Computed values

| formula | space group | case | method | remark | result | lab value |
|---|---|---|---|---|---|---|
| CdAt₃ | C2 | Br on the At site (site 1 of 4), 1 in 24 | DFT-HSE06 | - | calculated widest DOS gap near the Fermi level EF 2.329 eV; calculated HOMO-LUMO gap 2.329 eV | - |
| Zr3Ti3Ge2Si | P-62m | (10-10) surface, 6.1 Å film | r2SCAN+SOC | doubtful: it includes the strain energy of another functional's geometry | specific surface energy 2.28 J/m2 | - |
| monoclinic As₂Te₃ | - | vanadium on the Te site (site 3 of 3), 1 in 18 | HSE06+D3(BJ) | - | largest local spin magnetic moment μ_spin 2.212 Bohr magnetons | - |
| HfS₂ | R3̄m | - | r2SCAN+rVV10 | - | atomic volume 22.8 Å3/atom | - |
| CsNa₂TaS₄ | I4̄2m | (100)-oriented surface, 10.8 Å film | DFT-PBEsol | - | calculated Eg (direct) 2.392 eV | - |
| FeCo₄ | I4/m | - | DFT-HSE06 | doubtful: it includes the strain energy of another functional's geometry | formation energy per atom -0.29 eV atom⁻¹ | - |
| zircon-type ScVO4 | I41/amd | - | BLYP | - | calculated widest DOS gap near the Fermi level EF 2.698 eV; calculated HOMO-LUMO gap 2.698 eV | optical gap = 3.49 eV (77 K, lowest band of the luminescence excitation spectrum) |
| Cu₃SiTe₄ | I4̄2m | neutral Si vacancy, 32-atom cell | DFT-HSE06 | - | N(E) within ~0.4 eV of EF 0.448 states/eV per atom | - |
| zinc-blende InAs | F4̄3m | neutral As vacancy, 32-atom cell, In-rich | vdW-DF-C09 | doubtful: it includes the strain energy of another functional's geometry | energy of formation 2.13 eV | - |
| PbClI | P4/nmm | (100)-oriented surface, 7.1 Å film | mBEEF | - | ionization potential (IP) 6.90 eV | - |
| Pt₃Zn₂ | P4/mmm | - | BEEF-vdW | doubtful: it includes the strain energy of another functional's geometry | formation energy per atom -0.42 eV atom⁻¹ | - |
| Rh2O3(II)-type Ga₂O₃ | - | (010)-oriented surface, 10.0 Å film | DFT-r2SCAN | - | electron affinity (EA) 5.34 eV | Ga2O3 (C2/m): electron affinity = 4 eV (approximate) |
| Y₅Bi₄S | I4/m | (110)-oriented surface, 6.8 Å film | DFT-HSE06 | - | N(E) within ~0.2 eV of EF 0.377 states/eV per atom | - |
| ZrAg5 | P4/mmm | (110) surface, 8.3 Å film | DFT (LDA) | - | work function 4.08 eV | - |
| ScHf₂Zn₉ | C2/m | Cd on the Zn site (site 2 of 3), 1 in 27 | PET-OMat-S (machine-learned potential) | - | ΔE_sub 0.48 eV | - |
| Ag₅Al | P3̄m1 | (101̄0)-oriented surface, 10.0 Å film | r2SCAN+SOC | - | N(E) within ~0.2 eV of EF 0.278 states/eV per atom | - |